Computed values

rhombohedral Zn2GeO4 / HSEsol / unit-cell parameter a: 14.162 Å / cell length c: 9.454 Å; vs observed: a = 14.233, c = 9.526 Å (undoped, XRD Rietveld refinement)
orthorhombic LaGaO3 (space group Pnma) / optB86b-vdW / unit-cell parameter a: 5.530 Å / unit-cell parameter b: 7.820 Å / cell length c: 5.534 Å; vs observed: a = 3.875 Å (perovskite, on the paper's own axes)
CuCdSe2O6 (space group P21/c, monoclinic) / PBE0 / unit-cell parameter a: 7.452 Å / unit-cell parameter b: 10.885 Å / cell length c: 7.348 Å / interaxial angle β: 94.94 deg
Au3Ho (space group Pmmn, orthorhombic) / SCAN / unit-cell parameter a: 4.973 Å / unit-cell parameter b: 6.048 Å / cell length c: 5.052 Å; vs observed: a = 4.966, b = 6.06, c = 5.086 Å (diffraction, on the paper's own axes)
post-perovskite PtCaO3 / revPBE / unit-cell parameter a: 3.201 Å / unit-cell parameter b: 10.082 Å / cell length c: 7.472 Å; vs observed: a = 3.126, b = 9.92, c = 7.351 Å (diffraction, on the paper's own axes)
Ca3WO6 (space group P21/c) / r2SCAN+D3 / unit-cell parameter a: 5.507 Å / unit-cell parameter b: 5.796 Å / cell length c: 9.652 Å / interaxial angle β: 124.47 deg; vs observed: a = 5.546, b = 5.809 Å (powder X-ray diffraction, on the paper's own axes)
orthorhombic GeS (space group Pnma) / revTPSS / unit-cell parameter a: 10.428 Å / unit-cell parameter b: 3.668 Å / cell length c: 4.234 Å; vs observed: a = 10.481, b = 3.646, c = 4.299 Å (diffraction, on the paper's own axes)
α-CdSO4 / SCAN / unit-cell parameter a: 6.562 Å / unit-cell parameter b: 4.692 Å / cell length c: 4.716 Å; vs observed: a = 6.558, b = 4.698, c = 4.719 Å (diffraction, on the paper's own axes)
zincblende InAs (space group F-43m, cubic) / r2SCAN+D4 / unit-cell parameter a: 6.088 Å; vs observed: a = 6.058 Å (cubic)
Bi3O4Cl (space group C2/c, monoclinic) / r2SCAN+D4 / unit-cell parameter a: 19.303 Å / unit-cell parameter b: 5.663 Å / cell length c: 5.697 Å / interaxial angle β: 105.81 deg
rutile MgF2 / hybrid DFT (HSE06) / unit-cell parameter a: 4.640 Å / cell length c: 3.055 Å; vs observed: a = 4.62 Å (tP6)
yellow-phase SnCsI3 (space group Pnma, orthorhombic) / LAK / unit-cell parameter a: 10.604 Å / unit-cell parameter b: 4.878 Å / cell length c: 18.102 Å; vs observed: a = 10.35, b = 4.763, c = 17.684 Å (300 K, X-ray diffraction, on the paper's own axes)